1. orthorhombic K3SbS4 (potassium tetrathioantimonate) in Cmc21: HSEsol calculated band gap 3.43 eV
2. zinc-blende beryllium monosulfide in F-43m, at the r2SCAN geometry: an optimally tuned hybrid calculated band gap 4.88 eV; vs experimental value: band gap 5.5 eV
3. monoclinic gallium sesquiselenide, at the r2SCAN geometry: LC-ωPBE calculated band gap 6.71 eV; vs experimental value: band gap 1.98 eV (β, 300 K, electrical)
4. tetragonal Cs2Hg6S7 in P42nm: LAK calculated band gap 1.06 eV; vs experimental value: band gap 1.65 eV
5. Sr-åkermanite (Sr2MgSi2O7) in P-421m, on the r2SCAN structure: HSE calculated band gap 6.32 eV; vs experimental value: optical gap 7.0 eV (roughly, between 10 K and room temperature, from the excitation spectra of Eu²⁺)
6. B1 lithium bromide, at the r2SCAN geometry: HSE calculated band gap 6.19 eV; vs experimental value: band gap 7.6 eV (NaCl structure)
7. rhombohedral Cr2(SO4)3 (chromium(III) sulphate) in R-3: B3LYP calculated band gap 4.83 eV
8. A-type dipraseodymium trioxide: HSE06+D3 (remark: 4f levels left out) calculated band gap 5.24 eV; vs experimental value: band gap 3.9 eV (single crystal, optical absorption edge)
9. monoclinic KB3O5 (potassium triborate) in P21/c: HSEsol calculated band gap 6.97 eV
10. monoclinic Hg3Se2Br2 in C2/m, using the r2SCAN-rVV10 relaxed structure: G0W0@HSE06 calculated band gap 2.93 eV; vs experimental value: band gap 2.22 eV (direct)
11. zircon (ZrSiO4), at the r2SCAN geometry: LC-ωPBE calculated band gap 12.27 eV; vs experimental value: band gap 7.1 eV (estimate from synchrotron-excited luminescence spectra)
12. orthorhombic Ba2SmInTe5 in Cmc21, using the r2SCAN-rVV10 relaxed structure: r2SCANh (remark: 4f levels left out) calculated band gap 1.48 eV
13. trigonal Mg4Nb2O9 in P-3c1: B3LYP calculated band gap 5.61 eV
14. monoclinic nickel diphosphide: MS2 calculated band gap 0.20 eV; vs experimental value: optical gap 0.73 eV (298 K)
15. Ba5(BO3)3F in Pnma: GGA-PBEsol calculated band gap 4.12 eV; vs experimental value: optical gap 5.42 eV (orthorhombic, Sr5(BO3)3F type, single crystal, 80 K, optical absorption)
16. Ni3TeO6 in R3: HSE06+D3 (remark: D3 may have made this false) calculated band gap 3.61 eV; vs experimental value: band gap 2.6 eV (single crystal, optical transmittance)